formula; symmetry; system; theory; volume [Å³ per atom]; measured
MgCd4Te5; R3m; +0.75% uniaxial strain along [1-100]; PET-MAD-S 1.6 (machine-learned potential); 35; -
Al5As2P3; R3m; -1.5% biaxial strain in the (0001) plane; PET-MAD-S 1.6+D3(BJ) (machine-learned potential); 21; -
sodium lithium tantalum sulfide NaLiTa2S4; P-3m1; (0001) in-plane biaxial strain of -1%; r²SCAN; 16; -
Z-phase NbCrN; -; uniaxially strained by +2% along [001]; r²SCAN+SOC; 11; unstrained NbCrN (P4/nmm): volume = 11.36 Å³/atom (diffraction)